DFT results

Calculations on C$_2$H$_6$IP in Pbca, No. 61 with HSE06+D3 yield an atomic volume of 14 Å^3/atom.

With MACE-MPA-0 (machine-learned potential), we obtain for Ti$_2$ScN in P6$_3$/mmc, No. 194 an atomic volume of 15 Å^3/atom.

With PET-OMAD-S (machine-learned potential), we obtain for In$_3$Ga$_2$PAs$_4$ in Cm, No. 8 an atomic volume of 25 Å^3/atom.

Calculations on Mn$_3$Fe$_3$Pt$_2$Ni$_2$ in P4mm, No. 99 (pressurized to 6 GPa) with PBEsol yield an atomic volume of 12 Å^3/atom.

Calculations on VNiBi in P6$_3$/mmc, No. 194 with r²SCAN (remark: not the ground state; doubtful) yield an atomic volume of 17 Å^3/atom.

With r2SCAN+D4, we obtain for nitronium nitrate (N2O5) in P63/mmc an atomic volume of 11 Å^3/atom. Experimentally, N2O5 (P63/mmc) has a volume of 11.89 Å³/atom (diffraction).

Calculations on ordered Rb$_{0.5}$Na$_{2.5}$As in Immm, No. 71 with HSE06 yield an atomic volume of 32 Å^3/atom.

Calculations on Hf$_4$Pt$_3$Co in Pm, No. 6 with r²SCAN yield an atomic volume of 18 Å^3/atom.

Calculations on Pb$_7$S$_6$Se in R-3, No. 148 with PET-MAD-S 1.6 (machine-learned potential) yield an atomic volume of 27 Å^3/atom.

With r²SCAN, we obtain for MoIr2Co in Cmcm an atomic volume of 13 Å^3/atom.

Calculations on Ba$_2$LaAcO$_4$Br$_2$ in Amm2, No. 38 with r²SCAN yield an atomic volume of 25 Å^3/atom.

Calculations on Ta$_6$W$_5$Ru in Immm, No. 71 with HISS yield an atomic volume of 16 Å^3/atom.